HfSe2Cl2 [P-1] was studied in LDA, where its volume equals 23.3 Å³/atom.
Within HSE, Nb5Ru [P4/mmm] (+0.8% uniaxial strain along [100]) is found to have a volume of 17.0 Å³/atom.
Within r2SCAN+rVV10, NbFePt2 [P4/mmm] is found to have a volume of 14.7 Å³/atom.
CdBiO2I [I4mm] was studied in r²SCAN, where its volume equals 21.0 Å³/atom.
Rb2KTlI4 [P2/m] (+2.4% uniaxial strain along [100]) was studied in rev-vdW-DF2, where its volume equals 47.0 Å³/atom.
Within r²SCAN, KSrTlCl6 [P312] is found to have a volume of 32.9 Å³/atom.
Within r2SCAN+D3(BJ), K2Li2SeTe [P4mm] (+1.2% uniaxial strain along [110]) is found to have a volume of 26.5 Å³/atom.
Within MACE-MPA-0 (machine-learned potential), SnGeMo2O8 [Imm2] (remark: not the ground state) is found to have a volume of 11.8 Å³/atom.
Within PET-OMat-S (machine-learned potential), Ag4Li2InGa [P4/mmm] is found to have a volume of 17.3 Å³/atom.
trizinc dinitride (Zn3N2) [C2/m] was studied in r2SCAN+D4, where its volume equals 10.8 Å³/atom.
InAlN2 [P3m1] (at 2.5 GPa) was studied in r²SCAN, where its volume equals 12.7 Å³/atom.
Within r²SCAN, Sc4Ga5Si3 [Cm] is found to have a volume of 17.7 Å³/atom.
Within WC, MgCdZnO3 [P3m1] (at a pressure of 10 GPa) is found to have a volume of 12.3 Å³/atom.
NbMoS3Se [P3m1] (+0.75% uniaxial strain along [11-20]) was studied in r2SCAN+D3(BJ), where its volume equals 19.3 Å³/atom.
Within EAM (force field), Pt3Ag [C2/m] is found to have a volume of 15.3 Å³/atom. In experiments on Pt3Ag (Pm-3m), the volume is 14.83 Å³/atom (diffraction).
GST-124 (GeSb2Te4) [R3m] (+2% equibiaxial strain in (0001)) was studied in r2SCAN+rVV10, where its volume equals 32.2 Å³/atom.
Within r²SCAN, Li2Zn [Cmcm] is found to have a volume of 15.5 Å³/atom.
Ti3Ru [P4/mmm] was studied in r²SCAN, where its volume equals 15.8 Å³/atom.
Within r²SCAN, In4SbPBi2 [I-4] (+1% equibiaxial strain in (001)) is found to have a volume of 34.4 Å³/atom.
Within CHGNet 0.3.0+D3(BJ) (machine-learned potential), Cd2Mg2S3Se [Pmm2] is found to have a volume of 24.5 Å³/atom.
Within GGA-PBEsol, YZr4O9 [P1] is found to have a volume of 12.0 Å³/atom.
SrCaAgP [F-43m] was studied in GGA-PBEsol, where its volume equals 24.1 Å³/atom.
Within r²SCAN, MnPtNi4 [Cmmm] (+0.75% uniaxial strain parallel to [100]) is found to have a volume of 11.9 Å³/atom.
Within r²SCAN, K2Cd2OSe2 [C2/m] (+1.5% equibiaxial strain in (010)) is found to have a volume of 26.0 Å³/atom.